{"compound": "Ag3Cu3N2", "space_group": "P-4m2, #115", "system": "ε_[110] = -1.5%, uniaxial", "method": "GGA-PBE", "volume [Å³ per atom]": 17.0}
{"compound": "wurtzite BeTe", "system": "(0001) in-plane biaxial strain of -2.4%", "method": "GGA-PBE", "volume [Å³ per atom]": 21.8}
{"compound": "ordered Ca0.5Sr0.5O", "space_group": "P4/mmm, #123", "method": "PET-OMat-S (machine-learned potential)", "volume [Å³ per atom]": 18.0}
{"compound": "Ba2TiSnO6", "space_group": "P4/mmm", "system": "-1% biaxial strain in the (100) plane", "method": "PET-OMat-S+D3(BJ) (machine-learned potential)", "volume [Å³ per atom]": 13.4}
{"compound": "NbMo3Se8", "space_group": "Pmm2, #25", "method": "PBE+D3(BJ)", "volume [Å³ per atom]": 19.9}
{"compound": "rutile GeO2", "space_group": "P42/mnm", "system": "at 10 GPa", "experimental value": "GeO2 (P42/mnm) at ambient pressure: volume = 9.20 Å³/atom (diffraction)", "method": "GGA-PBE", "volume [Å³ per atom]": 9.3}
{"compound": "NbP", "space_group": "I41md, #109", "system": "ε_[001] = +3%, uniaxial", "method": "GGA-PBE", "volume [Å³ per atom]": 16.2}
{"compound": "MoCu", "space_group": "P4/mmm, #123", "method": "PET-OMAD-S (machine-learned potential)", "volume [Å³ per atom]": 13.4}
{"compound": "Si2N2O", "space_group": "Cmc21, #36", "system": "under 8 GPa pressure", "experimental value": "Si2N2O (Cmc21) at ambient pressure: volume = 11.81 Å³/atom (diffraction)", "method": "SCAN", "volume [Å³ per atom]": 11.1}
{"compound": "LaRhGe3", "space_group": "I4mm", "system": "-1.5% biaxial strain in the (110) plane", "method": "r²SCAN", "volume [Å³ per atom]": 19.5}
{"compound": "Mg3NiSi2O8", "space_group": "Pmc21, #26", "method": "GGA-PBEsol", "volume [Å³ per atom]": 10.2}
{"compound": "TiNbC2", "space_group": "P4/mmm, #123", "system": "under 4.5 GPa pressure", "method": "r²SCAN", "volume [Å³ per atom]": 10.7}
{"compound": "ZnSiO3", "space_group": "Ibam, #72", "experimental value": "ZnSiO3 (C2/c): volume = 11.05 Å³/atom (diffraction)", "method": "MACE-MPA-0 (machine-learned potential)", "volume [Å³ per atom]": 14.5}
{"compound": "SiGe", "space_group": "P-3m1", "method": "DFT-LDA", "volume [Å³ per atom]": 21.2}
{"compound": "ordered Sn0.25Ge0.375Si0.375", "space_group": "Cm, #8", "system": "ε_[100] = -1.2%, uniaxial", "method": "GFN1-xTB (tight binding)", "volume [Å³ per atom]": 24.9}
{"compound": "w-AlN", "system": "(11-20) in-plane biaxial strain of -3%", "experimental value": "unstrained AlN (P63mc): volume = 10.43 Å³/atom (diffraction)", "method": "PBE+D3(BJ)", "volume [Å³ per atom]": 10.1}
{"compound": "ordered PbGe0.5Sn0.5", "space_group": "P3m1, #156", "system": "under 4 GPa pressure", "method": "revTPSS", "volume [Å³ per atom]": 32.1}
{"compound": "FeAuSi2", "space_group": "Pmn21, #31", "method": "GGA-PBE", "volume [Å³ per atom]": 14.4}
{"compound": "Ga2Se2Te", "space_group": "R3m", "experimental value": "Ga2Se2Te (I41md): volume = 28.26 Å³/atom (diffraction)", "method": "PBE+D3(BJ)", "volume [Å³ per atom]": 23.0}
{"compound": "YAlO3", "space_group": "R-3c, #167", "experimental value": "YAlO3 (P63/mmc): volume = 12.34 Å³/atom (diffraction)", "method": "SevenNet-l3i5 (machine-learned potential)", "volume [Å³ per atom]": 10.4}
{"compound": "ordered Ga0.5Al0.5P", "space_group": "P-4m2, #115", "method": "rSCAN", "volume [Å³ per atom]": 20.5}
{"compound": "ordered Hf0.5Zr0.5O2", "space_group": "C2/m, #12", "method": "GGA-PBE", "volume [Å³ per atom]": 11.0}
{"compound": "Ge3N4", "space_group": "P31c, #159", "method": "SevenNet-l3i5 (machine-learned potential)", "volume [Å³ per atom]": 12.8}
{"compound": "NiSi2", "space_group": "I4/mmm", "experimental value": "NiSi2 (Fm-3m): volume = 13.17 Å³/atom (diffraction)", "method": "DFT-LDA", "volume [Å³ per atom]": 12.1}
{"compound": "gray tin (Sn)", "experimental value": "volume = 34.19 Å³/atom (diffraction)", "method": "r²SCAN", "volume [Å³ per atom]": 35.4}
{"compound": "Zr3CN2", "space_group": "C2/m", "system": "C2/m order with 50% unlike pairs", "method": "GGA-PBE", "volume [Å³ per atom]": 12.5}
{"compound": "ScSb3SeTe5", "space_group": "Cm, #8", "method": "DFT-LDA", "volume [Å³ per atom]": 29.2}
{"compound": "ordered MgSn0.5Si0.5N2", "space_group": "I-4, #82", "system": "(100) in-plane biaxial strain of +1.5%", "method": "GGA-PBEsol", "volume [Å³ per atom]": 12.4}
{"compound": "LaYO3", "space_group": "P3m1, #156", "system": "(0001) in-plane biaxial strain of +3%", "method": "GGA-PBE", "volume [Å³ per atom]": 15.6}
{"compound": "thortveitite-type In2Ge2O7", "experimental value": "volume = 12.73 Å³/atom (300 K, diffraction)", "method": "GGA-PBE", "volume [Å³ per atom]": 13.5}
{"compound": "rock-salt YSb", "space_group": "Fm-3m, #225", "experimental value": "volume = 29.28 Å³/atom (diffraction)", "method": "GGA-PBE", "volume [Å³ per atom]": 29.7}
{"compound": "InS", "space_group": "C2/m, #12", "experimental value": "InS (Pnnm): volume = 23.29 Å³/atom (diffraction)", "method": "r2SCAN+rVV10", "volume [Å³ per atom]": 23.5}